DFT results

AgIn₅Te₈ [C2], at p = 1 GPa | PET-OMat-S (machine-learned potential) | cell volume per atom 35.4 Å³/atom
hcp Li | CHGNet 0.3.0 (machine-learned potential) | cell volume per atom 20.6 Å³/atom [experiment: volume 21.34 Å³/atom (78 K, diffraction)]
MgZrO₃ [P4mm] | PBE+D3(BJ) | cell volume per atom 14.3 Å³/atom
ordered Ga₀.₇₅Al₀.₂₅N [Pm], (001) biaxial strain, ε = -1% | PET-OMAD-S (machine-learned potential) | cell volume per atom 11.0 Å³/atom
SrCd2As2 [P-3m1] | SevenNet-0 (machine-learned potential) | cell volume per atom 26.7 Å³/atom
Sr2CaWO6 [P21/c] | MACE-MPA-0 (machine-learned potential) | cell volume per atom 14.4 Å³/atom [experiment: volume 13.84 Å³/atom (293 K, diffraction)]
SrCr₉P₅ [P6₃/mmc] | PBE | cell volume per atom 14.0 Å³/atom
Na₅Sr₂Bi₃ [I4/mmm] | r²SCAN | cell volume per atom 34.9 Å³/atom
Pb₃Ti₂SnO₉ [Pm], (001) biaxial strain, ε = +0.75% | PBEsol | cell volume per atom 13.0 Å³/atom
LuHgAlC₂ [P4̄m2] | PBE | cell volume per atom 16.6 Å³/atom
ZrSi2O6 [C222], at 2 GPa | rigid-ion Morse (force field) | cell volume per atom 17.4 Å³/atom
MnCoSn [P6₃/mmc] | LDA | cell volume per atom 13.7 Å³/atom
SnGe2Se2Te [P3m1], +0.75% uniaxial strain along [11-20] | PBE | cell volume per atom 26.6 Å³/atom
Cd₃Mg₄O₇ [Imm2], -1% [010] uniaxial strain | LDA | cell volume per atom 13.3 Å³/atom
WMoS4 [P-6m2], +3% biaxial strain in the (0001) plane | LDA | cell volume per atom 17.8 Å³/atom
ordered InGa₀.₅Al₀.₅S₃ [P6̄m2] | SevenNet-0 (machine-learned potential) | cell volume per atom 21.6 Å³/atom
L10 MnPd | LDA (remark: not the ground state) | cell volume per atom 13.9 Å³/atom [experiment: volume 14.84 Å³/atom (diffraction)]
Sn₂Si₃CGe₄ [R3m] | GFN1-xTB (tight binding) | cell volume per atom 22.2 Å³/atom
Al₃PAs₂ [P3m1], (0001) biaxial strain, ε = +0.5% | r²SCAN | cell volume per atom 22.3 Å³/atom
chlorargyrite (AgCl), -1.6% [001] uniaxial strain | PBE | cell volume per atom 22.0 Å³/atom [experiment: unstrained AgCl (Fm-3m): volume 21.33 Å³/atom (diffraction)]
Li₄NbO₄ [I4/m], (001) biaxial strain, ε = +1% | PET-OMat-S (machine-learned potential) | cell volume per atom 11.1 Å³/atom
ordered Cd₀.₅Zn₀.₅S [P4̄m2], +1% [110] uniaxial strain | LDA | cell volume per atom 21.3 Å³/atom
Pb₃Si₅ [Pmm2], (001) biaxial strain, ε = -1% | PET-OMat-S (machine-learned potential) (remark: doubtful: it relaxed to a cell whose proportions differ from the given one's by over 8%) | cell volume per atom 27.4 Å³/atom
BaCaTi2O6 [Amm2] | PBE | cell volume per atom 13.4 Å³/atom
Pt₄Bi₇Sb [R3] | PBE | cell volume per atom 26.2 Å³/atom
Co₂CuAl₂ [R3̄m] | PET-OMat-S (machine-learned potential) | cell volume per atom 12.7 Å³/atom
Cd₂MnWO₆ [Fm3̄m] | PBE+U | cell volume per atom 12.8 Å³/atom
SnZnO₂ [Imma] | rev-vdW-DF2 | cell volume per atom 17.3 Å³/atom
ordered Sn₀.₅Si₂Ge₁.₅C [Cm], -2% [001] uniaxial strain | GFN1-xTB (tight binding) | cell volume per atom 17.9 Å³/atom
Ba₃SnTi₂O₉ [P4/mmm], (100) biaxial strain, ε = +1% | r2SCAN+D3(BJ)-ATM | cell volume per atom 13.3 Å³/atom
La₂Co₂O₃Se₂ [I4/mmm], in the ferromagnetic phase | PBEsol | cell volume per atom 16.0 Å³/atom [experiment: La2Co2O3Se2 (I4/mmm): volume 16.84 Å³/atom (300 K, diffraction)]
cadmoselite (CdSe) | LDA | cell volume per atom 26.9 Å³/atom [experiment: volume 28.05 Å³/atom (diffraction)]